Simulation summary

When Ag1 Ga1 Se3 Zn1 (space group I-42d) is calculated with HSE06+D3, the cell volume per atom is 23.3 A^3/atom.
We ran revTPSS on Fe2P-type Pd2Ge and found that its cell volume per atom is 14.6 A^3/atom.
We ran r²SCAN on Pt7 Sc1 (space group Fm-3m) and found that its cell volume per atom is 15.6 A^3/atom.
When barium cerate (space group Pm-3m) is calculated with r2SCAN+rVV10, the cell volume per atom is 17.4 A^3/atom. Experimentally, BaCeO3 (Pnma) has a volume of 17.02 Å³/atom (298 K, diffraction).
We ran r2SCAN+U on molybdenum sesquioxide (space group R-3c) and found that its cell volume per atom is 12.0 A^3/atom.
We ran r²SCAN on Ag1 Cd1 Hf2 (space group P4mm) and found that its cell volume per atom is 20.4 A^3/atom.
We ran revTPSS on C1 N1 Sc4 (space group C2/m) and found that its cell volume per atom is 16.6 A^3/atom.
When In2 Sc1 Se4 (space group R-3m) is calculated with r2SCAN+rVV10, the cell volume per atom is 27.4 A^3/atom.